Computed values

Ti3Sb [Pm-3n] by GGA-PBEsol => volume 17 Å³/atom; vs experiment: volume = 17.76 Å³/atom (diffraction)